First-principles data

r2SCAN+rVV10 run on trigonal ordered HfS1.5Se0.5 (space group P3m1) finished: K0 = 38 GPa
PET-OMat-S (machine-learned potential) run on Ge3Si7 (space group R3m) finished: K0 = 77 GPa
GGA-PBEsol run on ZnHgTe2 (space group P3m1), on the lattice of CdHgTe2 finished: K0 = 27 GPa
PET-OMAD-S (machine-learned potential) run on rhombohedral Au2In3Sb (space group R3m) finished: K0 = 71 GPa
EAM (force field) run on tetragonal Fe2PtPd (space group I4/mmm) finished: K0 = 195 GPa
SevenNet-0 (machine-learned potential) run on rhombohedral ordered Mg0.4Zn0.6O (space group R3m) finished: K0 = 122 GPa
PET-OMat-S (machine-learned potential) run on trigonal GaAl2As3 (space group P-3m1) finished: K0 = 74 GPa
PBE+rVV10L run on beta-gallium nitride finished: K0 = 176 GPa [expt.: GaN (P63mc): bulk modulus = 202.4 GPa (experimental value quoted from Tsuchiya et al.)]
PBE+D3(BJ) run on rhombohedral ordered CdSe0.5Te0.5 (space group R3m) finished: K0 = 47 GPa
optB88-vdW run on 2H-WTe2 (space group P63/mmc) finished: K0 = 37 GPa
EAM (force field) run on orthorhombic Co2PtPd (space group Pmmm) finished: K0 = 222 GPa
CHGNet 0.3.0 (machine-learned potential) run on half-Heusler ScNiSb (space group F-43m) finished: K0 = 75 GPa
GGA-PBEsol run on rock-salt vanadium carbide (space group Fm-3m) finished: K0 = 330 GPa
GGA-PBEsol run on trigonal LaSc2N3 (space group P-3m1), using the YSc2N3 cell parameters finished: K0 = 234 GPa
SevenNet-0 (machine-learned potential) run on monoclinic MnFeNi (space group Cm) finished: K0 = 292 GPa
GGA-PBE run on rhombohedral ordered PbS0.5Se0.5 (space group R-3m) finished: K0 = 50 GPa
PET-OMAD-S (machine-learned potential) run on trigonal Ag2W3O9 (space group P-3m1) finished: K0 = 235 GPa
GGA-PBE run on trigonal In2GaAl3Sb6 (space group P3m1) finished: K0 = 43 GPa
GGA-PBE run on trigonal GaAl5N6 (space group P31m) finished: K0 = 191 GPa
MACE-MPA-0+D3(BJ) (machine-learned potential) run on tetragonal YSi2NbO8 (space group I-4m2) finished: K0 = 195 GPa
PET-MAD-S 1.6 (machine-learned potential) run on In3PAsSb (space group P3m1) finished: K0 = 53 GPa
MACE-MPA-0 (machine-learned potential) run on tetragonal Fe3Co2Mn7 (space group P-4m2) finished: K0 = 135 GPa
r2SCAN meta-GGA run on rhombohedral Y3AlN4 (space group R-3m) finished: K0 = 182 GPa
PET-OMat-S+D3(BJ) (machine-learned potential) run on orthorhombic Y2ScInN4 (space group Cccm) finished: K0 = 166 GPa